First-principles data

According to a learned potential, on a structure that the potential relaxed and DFT didn't, the Y-Hg compound YHg2 (space group P-62m) has a volume after relaxation with a machine-learning interatomic potential instead of DFT of 22.94 Å^3/atom, a MLFF formation energy E_form of the MLFF-optimised structure without DFT re-optimisation of -0.612 eV per atom and a machine-learned force field energy above the hull of competing phases (MLFF-optimised geometry, not optimised by DFT) of -26 meV/atom. Experiment gives YHg2 (P6/mmm) a volume of 23.23 Å³/atom (diffraction).
According to r²SCAN+rVV10, TlSbSiO5 (space group R-3) has a ρ of 5.58 g/cm³, an energy relative to the most stable decomposition products of 38 meV/atom and an energy of cohesion of 5.05 eV per atom.
At the r²SCAN+rVV10 level, a (211)-oriented surface of L12 ZrPt3 (space group Pm-3m) shows a specific surface energy of 2.62 J/m².
According to r²SCAN+rVV10, BiHg2TaO3F3 (space group Pc) has a formation energy from the elements of -2.17 eV per atom.
According to r2SCAN, the (210) surface of alpha-MgH2 (space group P42/mnm) has a specific surface energy of 0.68 J/m².
At the the Boltzmann equation for a metal (on r²SCAN's electron-phonon coupling, with PBEsol's spin-orbit correction) level, the hafnium beryllium boride Hf2BeB3 (space group Pmm2) shows an electron λ_mfp (300 K, r2SCAN, any SOC correction applied) of 13.5 nm, a resistivity due to electron-phonon scattering at room temperature of 9.97 μΩ-cm, an electrical resistivity of a square nanowire 8 nm wide at room temperature (r2SCAN, with any SOC correction) of 20.8 μΩ-cm, an electron transport relaxation time τtr at room temperature (Drude model, r2SCAN, incl. any SOC correction) of 17.2 fs, a resistivity anisotropy ρ_max/ρ_min (r2SCAN, with any spin-orbit correction) of 1.25 and a lowest principal value of ρe-ph at room temperature from r2SCAN with any correction for spin-orbit interaction of 8.84 μΩ-cm.
At the revTPSS level, Zr2VCo2 (space group Immm) shows a volume of 15.5 Å^3/atom.
At the r²SCAN+rVV10 level, Dy5Se6S (space group C2/m) shows a shear modulus of 38 GPa and a Young's modulus E of 98 GPa.
According to HSE06, Si6As8Se3 (space group P3m1) has a Nv*K* (electrons, HSE06) of 1.3, a me* (HSE06, lightest direction) of 0.27 mₑ, an effective mass m* of electrons along the axis of largest mass from the HSE06 hybrid functional of 0.87 mₑ, a minimum vertical separation between the two lowest conduction bands near the CBM (HSE06) of 0.46 eV, an assured n-type complexity factor calculated with the HSE06 hybrid functional of 1.3 and an assured m*_DOS,e (HSE06) of 0.41 mₑ.
According to r2SCAN, Ag2HgSiTe2Se2 (space group C2) has a r2SCAN λep at a hole doping of 0.1 h⁺/atom of 0.58, an ω_log (r2SCAN, 0.1 holes/atom) of 4.8 meV, a superconducting Tc from an anisotropic r2SCAN calculation at a hole concentration of 0.1 per atom of 1.0 K and a SC transition temperature (r2SCAN, hole-doped, 0.1 h⁺/atom) of 0.9 K.
According to Boltzmann transport at a constant relaxation time (r²SCAN's bands fitted to HSE06's, with spin-orbit coupling), HgGeS (space group P21/m) (temperature: 600, bands: hse06, doping: 20) has a p-type Seebeck coefficient S (CRTA, p = 10²⁰ cm⁻³, T = 600 K) of 148 μV K⁻¹, an inertial (conductivity) effective mass at 600 K with 10²⁰ holes/cm³ of 0.14 mₑ, a Fermi surface complexity factor at 600 K for a hole concentration of 10²⁰ cm⁻³ of 12.6, a peak thermoelectric power factor (PF) for holes at 600 K with a constant relaxation time of 10 fs of 49.7 μW/(cm K²), a doping-optimized p-type power factor along the most favorable axis at 600 K for a 10 fs scattering time of 128.6 μW/(cm K²) and a peak σS² along the most favourable axis relative to σS² along the least favourable axis at equal p-type doping (600 K) of 26.1.
At the r2SCAN level, the (113) surface of Sc2CuGa8 (space group P4/mmm) shows a work function of 4.32 eV.
According to r2SCAN, the iron gallium telluride Fe6GaTe6 (space group Fmmm) (remark: the magnetic order is undecided) has a maximum on-site magnetic moment of 3.12 μB, a magnetization of 0.00 T, a spin polarization ratio at the Fermi energy (absolute value) of 0.00 % and an energy change from FM to the most stable non-FM ordering of -136 meV per magnetic atom.
According to r²SCAN with the coupling to phonons, Ti4ZnB4 (space group Immm) has a γ (r2SCAN) of 8.18 mJ/(mol K²).
At the HSE06 level, LuCo4Sn3Sb9 (space group R3) shows a calculated band gap of 0.15 eV.
At the r2SCAN level, the nickel beryllium phosphide Ni4Be4P (space group R3m) shows a line resistivity at 8 nm linewidth and 300 K (square cross-section, r2SCAN) of 23.5 μΩ-cm.
At the r²SCAN+U level, the potassium nickel oxide K3Ni2O4 (space group Cmcm) (temperature: 300) shows a Γ_4ph/Γ_total of heat-carrying phonons at room temperature (r2SCAN+U, BTE) of 9.1 % and a phonon mean free path at 50% cumulative lattice thermal conductivity at room temperature (BTE, r2SCAN+U) of 5.5 nm.
According to r²SCAN+U, NiTeO3 (space group Pnma) has a ρ of 6.63 g/cm³.
According to Ziman's formula (on r²SCAN's electron-phonon coupling, with PBEsol's spin-orbit correction), Hf3B3N (space group R-3m) (spin-orbit: if heavy) has a temperature coefficient of the phonon-limited resistivity at room temperature (r2SCAN, with any spin-orbit correction) of 0.441 % per K.
At the r2SCAN level, Lu4HfGe2O12 (space group P-1) shows a BTE-calculated LTC along the a axis at room temperature using r2SCAN of 2.87 W/m·K, a phonon thermal conductivity along b at room temperature from r²SCAN Boltzmann transport calculations of 3.43 W/m·K, a phonon thermal conductivity along the c axis at room temperature from r2SCAN Boltzmann transport calculations of 3.57 W/m·K, a r2SCAN BTE mean free path Λ50 at 50% thermal conductivity accumulation at room temperature of 28.8 nm, an average lattice thermal conductivity κL at room temperature without isotope scattering (Boltzmann transport equation, r2SCAN) of 3.29 W/m·K and a four-phonon contribution to the total scattering rate of heat-carrying phonons at room temperature (BTE, r2SCAN) of 11.2 %.
According to Boltzmann equation in PET-MAD, on a structure that the potential relaxed and DFT didn't, Na2AgAuO4 (space group P2/m) (temperature: 300) has a MLIP-BTE fraction of phonon thermal conductivity arising from intermode tunneling at room temperature of 2.25 %, a τ_4ph⁻¹/τ_tot⁻¹ for heat-carrying phonons at room temperature (machine-learned potential, Boltzmann equation) of 10.4 %, a MFP below which phonons contribute 50% of κ_lat at room temperature (ML potential, BTE) of 29.8 nm, an a-axis lattice thermal conductivity at room temperature (BTE, machine-learned potential) of 2.85 W/m·K, a b-axis lattice thermal conductivity at room temperature (machine-learned interatomic potential, phonon BTE) of 32.56 W/m·K and a κL,c(300 K) from MLIP + phonon BTE of 4.47 W/m·K.
According to a learned potential, harmonic, on a structure that the potential relaxed and DFT didn't, the barium niobium oxide Ba2Nb2O7 (space group Ima2) has a MLIP-predicted lowest ω_opt(Γ) (< 0 if imaginary) of 45 cm^-1, an ω_max(Γ) (MLIP, no LO-TO splitting) of 854 cm^-1, a MLIP-predicted frequency of the softest cell-doubling mode (negative for an unstable mode) of 42 cm^-1, a frequency of the most unstable phonon mode with a machine-learned interatomic potential (negative, or 0 if all modes are stable) of 0 cm^-1, a phonon ω_max (MLIP) of 880 cm^-1 and a MLIP-predicted mean phonon wavenumber of 327 cm^-1.
At the r²SCANh level, Li2Mg2Zr2Ir2Sn3 (space group P-3m1) shows a calculated band gap of 0.00 eV.
At the Meep, on r²SCAN+rVV10 with the gap of HSE06 level, Li3Se4 (space group P-1) shows an extinction ratio of the wire-grid polariser at a wavelength of 193 nm of 34.7 dB and a transmittance of the wire-grid polariser at a wavelength of 193 nm of 30 %.